Calculated properties

compound, space group, system, functional, calculated E_g^dir [eV], expt.
HfGeO₄, "P-4m2, no. 115", using the HfZrO₄ cell parameters, SCAN, 0.446, -
ordered Si₀.₅Ge₀.₅, "Pmma, no. 51", -, GW (G0W0 from PBEsol), 1.018, -
GeMoAs₂F₄, "Amm2, no. 38", -, HSE06 hybrid DFT, 1.580, -
InGa3Se3S, P3m1, -, GW (G0W0 from PBE), 1.510, -
ordered Sn₀.₂₅Si₀.₇₅C, "Amm2, no. 38", +4.5% uniaxial strain parallel to [001], revPBE, 1.435, -
double perovskite LiSr2ReO6, Fm-3m, +3% uniaxial strain along [111], r2SCAN+SOC, 2.186, -
TiGeSi2O8, P3m1, -, DFT-LDA, 4.412, -
CsCdBr₃, "P6₃/mmc, no. 194", +1% uniaxial strain parallel to [11-20], DFT (PBE), 2.908, unstrained CsCdBr3 (P63/mmc): optical gap = 4.1 eV (experimental value quoted from earlier work)
BAlN₂, "Cm, no. 8", -, DFT (PBEsol), 4.392, -
α-quartz GeO2, P3221, -1% biaxial strain in the (10-10) plane, HSE06@PBE, 5.130, "unstrained GeO2 (hexagonal, quartz type, P3121): band gap = 6.6 eV"
Al3As2PO12, C2, -, PBE0@PBE, 6.907, -
wurtzite GaN, -, -, AM05, 1.980, "band gap = 3.4 eV (wurtzite, optical)"
ferroelectric LiTaO3, R3c, -, DFT (PBEsol), 3.725, smallest direct gap = 4.9 eV (298 K)
cubic BaZrO₃, "Pm-3m, no. 221", -, HSE06 hybrid DFT, 4.835, "smallest direct gap = 4.86 eV (cubic perovskite, UV-visible transmittance)"
ScInAl₂N₄, "P3m1, no. 156", "(11-20) biaxial strain, ε = -2.25%", HSE06 hybrid DFT, 2.783, -
MgZn₄S₃Se₂, "R3m, no. 160", "(0001) biaxial strain, ε = -1.6%", rSCAN, 2.280, -